Calculated properties

When Zn2SbV3O8 [R-3m, #166] is calculated with optPBE-vdW (remark: not the ground state), the cell volume per atom is 11.8 Å³/atom.
We ran GGA-PBEsol on ZnMnGe [P4/nmm, #129] (constrained to the MgMnGe lattice) and found that its lowest zone-center optical phonon frequency (negative if imaginary) is 85.51 cm-1.
We ran GGA-PBEsol on U2TlSe6 [Immm, #71] (+3.6% biaxial strain parallel to (001)) and found that its first-shell U bond distance (max.) is 2.983 Å and its strain along the (001) plane normal is -3.494 %.
When C10H10Cl2CdN6O2 [P-1, #2] (at p = 3 GPa) is calculated with HSE12s, the calculated band gap is 3.69 eV.
When ordered NbCoGe0.5Si0.5 [Pmc2_1, #26] (at p = 8 GPa) is calculated with GGA-PBEsol, the cell volume per atom is 12.9 Å³/atom.
Experiment gives C22F14 (C2/m) a = 8.956, b = 7.671, c = 13.26 Å (X-ray diffraction, on the paper's own axes). When C22F14 [C2/m, #12] (at p = 4 GPa) is calculated with HSE06+D3, the a-axis length is 8.557 Å, the b is 7.336 Å, the c is 12.57 Å, the crystal density is 2.294 g/cm³, the mean nearest-neighbour distance is 1.321 Å and the shortest C–X distance (X in the first shell) is 1.201 Å.
When Sc7Pd2Te2 [Imm2, #44] is calculated with r²SCAN, the electronic density of states near the Fermi level (within about 0.4 eV) is 0.863 states/eV per atom.
We ran GGA-PBEsol on IrCr2AsO8 [Cmmm, #65] and found that its cell volume per atom is 9.7 Å³/atom.